Task: estimate the PET-OMat-S (machine-learned potential) result for MnFeCo3Ni3 in Pmmm.
Answer: bulk modulus 164 GPa

When HgSe (zincblende, F-43m) is measured, the bulk modulus is 50 GPa.
Q: What does DFT-LDA give for wurtzite HgSe in P63mc?
A: The bulk modulus is 57 GPa.

Task: estimate the DFT (PBEsol) result for hexagonal RbPb2PBr2 in P-6m2, #187.
Answer: bulk modulus 32 GPa

Task: estimate the GFN1-xTB (tight binding) result for TaRu3O8 in Cmmm (remark: doubtful: it relaxed to a cell whose proportions differ from the given one's by over 8%).
Answer: bulk modulus 157 GPa

Experimentally, CdS (P63mc) has a bulk modulus of 60.7 GPa.
Task: estimate the MACE-MPA-0 (machine-learned potential) result for wurtzite CdS in P63mc.
Answer: bulk modulus 51 GPa

Task: estimate the Stillinger-Weber (force field) result for trigonal ordered Cd0.5Hg0.5Te in P3m1, #156.
Answer: bulk modulus 42 GPa

Task: estimate the DFT (PBEsol) result for trigonal GaIn5P3As3 in P3m1, #156.
Answer: bulk modulus 62 GPa

Q: What does MACE-MPA-0+D3(BJ) (machine-learned potential) give for orthorhombic KScSn2O6 in Amm2, #38?
A: The bulk modulus is 126 GPa.

Q: What does DFT (PBE) give for TiTaN2 in R-3m?
A: The bulk modulus is 297 GPa.

Q: What does DFT (PBE) give for cubic SrBr2 in Fm-3m, #225 (on the lattice of SrCl2)?
A: The bulk modulus is 56 GPa.

Task: estimate the DFT (PBE) result for cubic PtCoSi in F-43m, #216.
Answer: bulk modulus 201 GPa

Q: What does PET-MAD-S 1.6 (machine-learned potential) give for monoclinic ordered SnTeSe0.5S0.5 in Pm, #6?
A: The bulk modulus is 22 GPa.

Task: estimate the DFT-LDA result for fluorite-type AuAl2.
Answer: bulk modulus 124 GPa

Q: What does DFT (PBEsol) give for cubic SrVO3 in Pm-3m, #221?
A: The bulk modulus is 201 GPa.

Task: estimate the PET-MAD-S 1.6 (machine-learned potential) result for tetragonal ScBN2 in P4/mmm, #123.
Answer: bulk modulus 211 GPa

Task: estimate the DFT (PBE) result for cubic PbNbO3 in Pm-3m, #221.
Answer: bulk modulus 178 GPa

Task: estimate the MACE-MPA-0+D3(BJ) (machine-learned potential) result for hexagonal Sc2LuAlO6 in P-6m2, #187.
Answer: bulk modulus 168 GPa

Task: estimate the SevenNet-l3i5 (machine-learned potential) result for tetragonal ordered Ge0.5Si0.5S2 in I-4, #82.
Answer: bulk modulus 20 GPa

Task: estimate the MACE-MPA-0 (machine-learned potential) result for monoclinic HfSi5N8 in Pm, #6.
Answer: bulk modulus 205 GPa

Q: What does MACE-MPA-0 (machine-learned potential) give for orthorhombic YIn2N3 in Immm, #71 (on the lattice of YSc2N3)?
A: The bulk modulus is 220 GPa.

As measured, unstrained RbI (rocksalt, Fm-3m) has a bulk modulus of 10.6 GPa (293 K).
Q: What does PET-OMAD-S (machine-learned potential) give for cubic RbI in Pm-3m, #221 (on the lattice of CsI)?
A: The bulk modulus is 8 GPa.

Q: What does PET-OMat-S (machine-learned potential) give for trigonal ordered In0.5Ga0.5Sb in P3m1, #156?
A: The bulk modulus is 39 GPa.

Task: estimate the PET-OMat-S (machine-learned potential) result for HfZrN in Pm.
Answer: bulk modulus 182 GPa

Task: estimate the DFT (PBE) result for BaSnO2Te in P4/mmm.
Answer: bulk modulus 60 GPa

Task: estimate the SevenNet-0 (machine-learned potential) result for orthorhombic ordered ZnSe0.5Te0.5 in Pmn2_1, #31.
Answer: bulk modulus 48 GPa

Task: estimate the rigid-ion Morse (force field) result for tetragonal ordered Sr0.5Ca0.5ZrO3 in P4/mmm, #123.
Answer: bulk modulus 184 GPa

Task: estimate the PET-MAD-S 1.6 (machine-learned potential) result for monoclinic ordered Sc0.5In0.5N in P2/m, #10.
Answer: bulk modulus 193 GPa

Task: estimate the PET-MAD-S 1.6 (machine-learned potential) result for TaTi3Si4 in Pm.
Answer: bulk modulus 150 GPa

Task: estimate the PET-OMat-S (machine-learned potential) result for orthorhombic RuNiGe2 in Pmc2_1, #26.
Answer: bulk modulus 158 GPa

Q: What does SevenNet-0 (machine-learned potential) give for trigonal K2PtC2 in P-3m1, #164?
A: The bulk modulus is 31 GPa.

Q: What does PET-OMat-S (machine-learned potential) give for rhombohedral PtCu2Al in R-3m, #166?
A: The bulk modulus is 162 GPa.

Q: What does DFT (PBE) give for CaSrSn2O6 in Pmm2?
A: The bulk modulus is 125 GPa.